First-principles data

Within DFT (PBEsol), Ta2MoO8 [Cmm2] (at 10 GPa) is found to have a reciprocal of the direction-averaged inverse hole effective mass of 2.295 m0.
C3H5NTe2 [P-1, no. 2] (at 2 GPa) was studied in TASK, where its calculated energy gap equals 2.32 eV.
Within DFT (r2SCAN), Zr2Li3Ga [Fmmm, no. 69] is found to have a density of 4.239 g/cc, an average nearest-neighbor distance of 2.688 Å, a cell length a of 5.584 Å, a b of 9.321 Å, a lattice constant c of 16.44 Å and a mean distance d_avg of the 3 nearest atoms from the Li site of 2.728 Å.
Within TASK, Ag2MgSiO4 [I-4, no. 82] (at 2 GPa) is found to have a CBM effective mass of 0.43 m0.
Within DFT (PBEsol), SrWNiAs2 [I-4m2, no. 119] is found to have a density of electronic states g(E) within roughly 0.2 eV on either side of the Fermi level of 0.769 states/eV per atom.
Within MS0, Nb3Al4 [I4/mmm, no. 139] is found to have a density of electronic states g(E) within roughly 0.2 eV on either side of the Fermi level of 0.665 states/eV per atom.
CaSbO3 [R-3, no. 148] (+3% shear strain between [11-20] and [0001]) was studied in DFT (r2SCAN), where its median optical transition energy equals 6.502 eV, its strain energy equals 2.108 meV/atom and its σ_shear equals 1.591 GPa.
V2Al [I4/mcm, no. 140] was studied in SOGGA, where its enthalpy of formation equals 0.10 eV/atom.
Within MACE-MPA-0 (machine-learned potential), Sc5AlGaN7 [R3m, no. 160] (-1% biaxial strain in the (0001) plane) is found to have a strain energy of 3.477 meV/atom and a mean in-plane stress (negative in compression) of -5.270 GPa.
Within DFT (PBEsol), Au4Ga3Bi3 [P3m1, no. 156] (-1% biaxial strain in the (0001) plane) is found to have an average volume per atom of 22.8 Å³/atom.
Cu9Hg2Ge [P4/mmm, no. 123] was studied in r2SCAN+SOC, where its density of electronic states g(E) within roughly 0.4 eV on either side of the Fermi level equals 0.264 states/eV per atom.
Ba4SrMgN2Bi2 [Cmmm, no. 65] was studied in hybrid DFT (HSE06), where its calculated energy gap equals 0.21 eV.
Within hybrid DFT (HSE06), ordered Sr1.5Ca1.5Si5 [C2, no. 5] is found to have an enthalpy of formation of -0.33 eV/atom.
SrCoGaO6 [P312, no. 149] was studied in hybrid DFT (HSE06), where its largest local magnetic moment (spin contribution) equals 0.913 Bohr magnetons.
Within mTASK, PbRuO3 [P21/m, no. 11] (at 6 GPa) is found to have a calculated energy gap of 0.56 eV.
Within rev-vdW-DF2, 2H-MoS2 [P63/mmc] (at 2 GPa) is found to have an average volume per atom of 17.2 Å³/atom. Experiment gives MoS2 (P63/mmc) at ambient pressure a volume of 17.86 Å³/atom (diffraction).
Within PBEsol+DMFT, Ti2Ni6B [Fm-3m, no. 225] is found to have a calculated energy gap of 0.00 eV.
Within DFT (PBEsol), Nb2CoIrNi8 [P-4m2, no. 115] (-0.8% uniaxial strain along [100]) is found to have a net magnetization of 0.24 μB/atom.
Na3TaF8 [C2/c, no. 15] (+2% biaxial strain in the (100) plane, other dimensions held) was studied in evGW0@r2SCAN, where its calculated energy gap equals 10.01 eV.
SnPt3Te8 [P-3m1, no. 164] was studied in DFT (LDA), where its density of electronic states g(E) within roughly 0.4 eV on either side of the Fermi level equals 0.410 states/eV per atom.
Within mTASK, β-KrF2 [P42/mnm, no. 136] (at 3 GPa) is found to have a reciprocal of the direction-averaged inverse hole effective mass of 1.874 m0.
Within DFT (LDA), CaCoNiGe2 [I-4m2, no. 119] (-2% biaxial strain in the (001) plane) is found to have a density of electronic states g(E) within roughly 0.2 eV on either side of the Fermi level of 0.723 states/eV per atom, a largest local magnetic moment (spin contribution) of 0.000 Bohr magnetons and a mean in-plane stress (negative in compression) of -2.825 GPa.
CsCdBiBr6 [P312, no. 149] was studied in PET-OMAD-S (machine-learned potential), where its enthalpy of formation equals -1.16 eV/atom.
Within GAM, CrNiF6 [R-3, no. 148] (-2% biaxial strain in the (0001) plane) is found to have a largest local magnetic moment (spin contribution) of 2.338 Bohr magnetons, a strain energy of 2.238 meV/atom and a mean in-plane stress (negative in compression) of -1.129 GPa.